Calculated properties

compound & space group & system & functional & remark & result & observed \\
\hline
InBPAs & Ima2 & - & PET-OMat-S (machine-learned potential) & - & mean atomic volume 19.4 Å³/atom & - \\
InGaSe2 & P3m1 & -3% uniaxial strain along [11-20] & PBEsol+D3(BJ) & - & average electron effective mass 0.08 m₀ & - \\
MgZn2Se3 (magnesium zinc selenide) & Immm & - & revPBE & doubtful: it includes the strain energy of another functional's geometry & formation energy -0.61 eV/atom & - \\
Zr3NbN4 & Cmmm & +1.12% shear strain between [001] and [010] & DFT-PBEsol & - & near-Fermi-level density of states (DOS, window half-width ≈ 0.2 eV) 0.375 states/eV per atom; strain energy per atom 0.548 meV atom⁻¹; shear stress component 1.375 GPa & - \\
Mo2CoS4 (molybdenum cobalt sulfide) & C2/m & - & DFT-PBE & - & mean atomic volume 15.2 Å³/atom & volume 15.82 Å³/atom (diffraction) \\
ordered W0.25Mo0.75O3 & Pm & - & r²SCAN+rVV10 & - & average electron effective mass 0.95 m₀ & - \\
ThSi & P63/mmc & started as NiAs type & DFT-PBEsol & - & mean atomic volume 27.2 Å³/atom & ThSi (Pnma): volume 24.08 Å³/atom (diffraction) \\
SnGe3O8 & Immm & - & PET-OMat-S+D3(BJ) (machine-learned potential) & - & mean atomic volume 10.3 Å³/atom & - \\
Mn2AlAs (manganese aluminum arsenide) & P21 & - & PET-OMat-S (machine-learned potential) & - & mean atomic volume 13.4 Å³/atom & - \\
Zr-Ag-Cu compound Zr4AgCu & C2/m & ε_[010] = +2.25%, uniaxial & DFT (r2SCAN) & - & a 11.80 Å; cell parameter along the b axis 3.322 Å; unit-cell edge length c 6.521 Å; ρ 7.246 g/cc; mean nearest-neighbour distance 2.915 Å; d_min(Zr–first shell) 2.892 Å & - \\
Li2SnMoO6 & R-3 & -1.5% biaxial strain in the (0001) plane & PET-OMAD-S (machine-learned potential) & - & strain energy per atom 3.474 meV atom⁻¹; average in-plane stress (σ_xx + σ_yy)/2 (tensile > 0) -2.788 GPa & - \\
21R-silicon carbide & - & - & GFN1-xTB (tight binding) & - & calculated minimum direct band gap 2.969 eV & SiC (cubic, F-43m): smallest direct gap 6.0 eV (300 K) \\
V3Nb3Si2 & R32 & - & DFT-PBEsol & - & near-Fermi-level density of states (DOS, window half-width ≈ 0.2 eV) 1.410 states/eV per atom & - \\
TaWMoP3 & P-6m2 & P-6m2 order with 0% unlike pairs & DFT-PBE & - & near-Fermi-level density of states (DOS, window half-width ≈ 0.4 eV) 0.375 states/eV per atom & - \\
Ti-Ta-Al compound TiTaAl2 & P4/mmm & - & PW91 & - & calculated bandgap energy 0.00 eV & - \\
CuSnO2 (copper tin oxide) & - & 2D sheet, ΔL/L_0 = +1.6% along the in-plane direction orthogonal to a shortest lattice vector, other dimensions clamped & optB86b-vdW & doubtful & vacuum work function 5.48 eV & - \\
Nb2CSi & R-3m & - & DFT-PBE & - & formation energy -0.45 eV/atom & - \\
GaIn6P7 (gallium indium phosphide) & R3m & -2.4% biaxial strain parallel to (0001), zero out-of-plane strain & PET-OMat-S (machine-learned potential) & - & strain energy per atom 14.21 meV atom⁻¹; average in-plane stress (σ_xx + σ_yy)/2 (tensile > 0) -3.915 GPa & - \\
Cd2ZnTe3 (cadmium zinc telluride) & Cm & - & DFT-PBE & - & average electron effective mass 0.06 m₀ & - \\
Sc2BSi2 & I4/mmm & - & DFT-PBE & - & formation energy -0.08 eV/atom & - \\
Mo3WS8 & Imm2 & - & DFT (LDA) & - & directional harmonic mean hole mass ⟨1/m_h*⟩⁻¹ 0.658 m₀ & - \\
ordered GaSe0.5S0.5 & P-6m2 & ε_[1-100] = +1%, uniaxial & GLLB-SC & - & average electron effective mass 0.19 m₀ & - \\
ordered W0.75Mo0.25O3 & P4/mmm & under +1.12% shear between [100] and [001] & DFT-PBEsol & - & strain energy per atom 0.360 meV atom⁻¹; shear stress component 0.758 GPa & - \\
Mo-Mn-Ir compound MoMn5Ir2 & Amm2 & +1.6% biaxial strain parallel to (010) & DFT-PBEsol & - & maximum first-shell bond length around manganese 2.814 Å; (010) out-of-plane strain -1.048 % & - \\
GaB5N3P3 & P3m1 & at 1.5 GPa & GFN1-xTB (tight binding) & - & near-Fermi-level density of states (DOS, window half-width ≈ 0.4 eV) 0.093 states/eV per atom & - \\
wurtzite gallium nitride & P63mc & - & hybrid DFT (HSE06) & - & calculated bandgap energy 2.98 eV & band gap 3.5 eV (hexagonal, 0 K) \\
VRuSi (vanadium ruthenium silicide) & P-62m & - & PW91 & - & near-Fermi-level density of states (DOS, window half-width ≈ 0.2 eV) 1.159 states/eV per atom; spin polarization near the Fermi level 16.48 %; largest local spin magnetic moment μ_spin 0.454 μB & - \\
rhombohedral lanthanum aluminate & R-3c & +2% biaxial strain parallel to (11-20) & DFT (LDA) & - & a 5.372 Å; unit-cell edge length c 13.21 Å; ρ 6.567 g/cc; mean nearest-neighbour distance 2.018 Å; d_min(Al–first shell) 1.889 Å; maximum first-shell bond length around aluminum 1.912 Å & unstrained LaAlO3 (rhombohedral perovskite, R-3c): density 6.51 g/cm³; unstrained LaAlO3 (rhombohedrally distorted perovskite, R-3c): a = 3.79 Å (pseudo-cubic cell) \\
VSn2S3Se3 & P3m1 & -2.4% uniaxial strain along [1-100] & DFT (LDA) & - & near-Fermi-level density of states (DOS, window half-width ≈ 0.2 eV) 0.252 states/eV per atom; spin polarization near the Fermi level 63.67 %; largest local spin magnetic moment μ_spin 1.089 μB & - \\
NaYAsBr & R3m & at 8 GPa & DFT-PBE & - & mean atomic volume 23.1 Å³/atom & - \\
Sn13Si3 & P3m1 & - & DFT-PBE & doubtful: it includes the strain energy of another functional's geometry & formation energy 0.15 eV/atom & - \\
ordered AlP0.5As0.25Sb0.25 & Pmm2 & +3% axial strain along [001] at fixed cross-section & DFT-PBEsol & - & strain energy per atom 6.692 meV atom⁻¹; uniaxial stress (+ tensile, − compressive) 3.136 GPa & - \\